Task: estimate the r²SCAN+rVV10 result for a (0001) slab of RbYO2 in #194.
Answer: semilocal ionisation potential IP = E_vac − EV 1.70 eV and semilocal EA -2.66 eV

Q: What does r²SCAN+rVV10 give for a (010) slab of BaB2O4 (BBO) in #41?
A: The semilocal ionisation potential IP = E_vac − EV is 6.09 eV and the semilocal EA is 0.85 eV.

Task: estimate the r²SCAN+rVV10 result for a (001) slab of scheelite-type barium tungstate.
Answer: semilocal ionisation potential IP = E_vac − EV 7.35 eV and semilocal EA 2.15 eV

Task: estimate the r²SCAN+rVV10 result for the (100) surface of Li2TlCa4InO8 in I4mm (against: TiO2) (remark: a learned potential puts a cut that couldn't be used 0.09 J/m² lower).
Answer: semilocal ionisation potential IP = E_vac − EV 4.50 eV and semilocal EA 4.03 eV

Task: estimate the r²SCAN+rVV10 result for a (0001) slab of TlIn2Ga2O6(AsO4) in #148.
Answer: semilocal ionisation potential IP = E_vac − EV 10.44 eV and semilocal EA 8.83 eV

Task: estimate the r²SCAN+rVV10 result for a (001) slab of Rb4AsBr3 in #4 (remark: from the mean of two faces 0.6 eV apart; about 0.4 eV more on a face of like energy).
Answer: semilocal ionisation potential IP = E_vac − EV 2.28 eV and semilocal EA 1.34 eV

Task: estimate the r²SCAN+rVV10 result for the (100) surface of SrPr2Sc2O7 in Cmc21 (against: Si) (remark: from the mean of two faces 0.5 eV apart; about 0.4 eV less on a face of like energy; 4f levels left out).
Answer: semilocal ionisation potential IP = E_vac − EV 4.86 eV and semilocal EA 0.42 eV

Q: What does r²SCAN+rVV10 give for the (100) surface of Y2Sc2C3 in I213?
A: The semilocal ionisation potential IP = E_vac − EV is 2.89 eV and the semilocal EA is 2.10 eV.

Q: What does r²SCAN+rVV10 give for the (001) surface of Cs2LiSiSe in P-42m?
A: The semilocal ionisation potential IP = E_vac − EV is 1.57 eV and the semilocal EA is -0.17 eV.

Q: What does r2SCAN give for a (0001) slab of RbNa2LiSc4O8 in #194?
A: The semilocal ionisation potential IP = E_vac − EV is 1.09 eV and the semilocal EA is -3.10 eV.

Task: estimate the r²SCAN+rVV10 result for a (100) slab of Sr2BiTaO6 in #14 (against: Si) (remark: about 0.6 eV less on a face of like energy).
Answer: semilocal ionisation potential IP = E_vac − EV 4.44 eV and semilocal EA 1.66 eV

In experiments on CaSnO3 (Pnma), the ionisation energy is 8.305 eV (film, 12 nm, in situ UPS).
Q: What does r2SCAN give for a (01-12) slab of CaSnO3 (calcium stannate) in #148?
A: The semilocal ionisation potential IP = E_vac − EV is 6.20 eV and the semilocal EA is 2.41 eV.

Q: What does r²SCAN+U+rVV10 give for the (0001) surface of NiReSbO7 in P-3?
A: The semilocal ionisation potential IP = E_vac − EV is 9.27 eV and the semilocal EA is 5.81 eV.

Task: estimate the r²SCAN+rVV10 result for a (001) slab of BiZn2O3(OH)3 in #11.
Answer: semilocal ionisation potential IP = E_vac − EV 5.71 eV and semilocal EA 4.32 eV

Task: estimate the r²SCAN+rVV10 result for a (001) slab of ZrTiMo2O10 in #2.
Answer: semilocal ionisation potential IP = E_vac − EV 9.03 eV and semilocal EA 6.65 eV

Q: What does r²SCAN+rVV10 give for a (100) slab of InClF2 in #20?
A: The semilocal ionisation potential IP = E_vac − EV is 9.67 eV and the semilocal EA is 6.42 eV.

Q: What does r²SCAN+rVV10 give for a (001) slab of KMgAs in #129?
A: The semilocal ionisation potential IP = E_vac − EV is 2.11 eV and the semilocal EA is 0.04 eV.

Task: estimate the r2SCAN result for a (021) slab of fergusonite lanthanum niobate (remark: about 0.6 eV more on a face of like energy).
Answer: semilocal ionisation potential IP = E_vac − EV 6.91 eV and semilocal EA 2.59 eV

Task: estimate the r²SCAN+rVV10 result for a (001) slab of GaClF2 in #2.
Answer: semilocal ionisation potential IP = E_vac − EV 8.21 eV and semilocal EA 4.58 eV

Task: estimate the r²SCAN+rVV10 result for a (0001) slab of Ga3Mo2S7 in #174.
Answer: semilocal ionisation potential IP = E_vac − EV 5.72 eV and semilocal EA 4.20 eV

Q: What does r²SCAN+rVV10 give for a (001) slab of CrSn4O11 in #2?
A: The semilocal ionisation potential IP = E_vac − EV is 8.50 eV and the semilocal EA is 6.58 eV.

Q: What does r²SCAN+rVV10 give for a (0001) slab of Ca2(CN2)F2 in #164?
A: The semilocal ionisation potential IP = E_vac − EV is 5.76 eV and the semilocal EA is 1.30 eV.

Experimentally, CaO (Fm-3m) has an electron affinity of 0.8 eV (approximate).
Q: What does r²SCAN+rVV10 give for a (100) slab of lime (calcium oxide) (against: Si)?
A: The semilocal ionisation potential IP = E_vac − EV is 4.42 eV and the semilocal EA is 0.26 eV.

Q: What does r²SCAN+rVV10 give for a (001) slab of Mg8Hg3Al2Se12S2 in #115?
A: The semilocal ionisation potential IP = E_vac − EV is 7.01 eV and the semilocal EA is 5.97 eV.

Task: estimate the r2SCAN result for the (001) surface of RaBa3SrO(O2)4 in I4mm.
Answer: semilocal ionisation potential IP = E_vac − EV 4.27 eV and semilocal EA 1.88 eV

Task: estimate the r²SCAN+rVV10 result for a (001) slab of SrY2Al2O7 in #139 (remark: from the mean of two faces 2.1 eV apart).
Answer: semilocal ionisation potential IP = E_vac − EV 5.20 eV and semilocal EA 0.80 eV

Task: estimate the r²SCAN+rVV10 result for a (100) slab of cubic perovskite thallium magnesium fluoride.
Answer: semilocal ionisation potential IP = E_vac − EV 6.10 eV and semilocal EA 1.53 eV

Task: estimate the r²SCAN+rVV10 result for a (110) slab of Cd4GeSi3SbAs7 in #1 (against: TiO2).
Answer: semilocal ionisation potential IP = E_vac − EV 5.04 eV and semilocal EA 4.33 eV

Q: What does r²SCAN+rVV10 give for a (0001) slab of Al2Cr2O9 in #164?
A: The semilocal ionisation potential IP = E_vac − EV is 8.41 eV and the semilocal EA is 6.02 eV.

Q: What does r²SCAN+rVV10 give for a (21-31) slab of TeO3 (tellurium trioxide) in #167 (remark: about 2.5 eV more on a face of like energy)?
A: The semilocal ionisation potential IP = E_vac − EV is 7.69 eV and the semilocal EA is 5.61 eV.

Q: What does r²SCAN+rVV10 give for a (001) slab of GaTi2VO8 in #64?
A: The semilocal ionisation potential IP = E_vac − EV is 7.61 eV and the semilocal EA is 6.24 eV.

Q: What does r2SCAN give for a (221) slab of Rb4BaSrTh2O8 in #12?
A: The semilocal ionisation potential IP = E_vac − EV is 3.36 eV and the semilocal EA is -0.05 eV.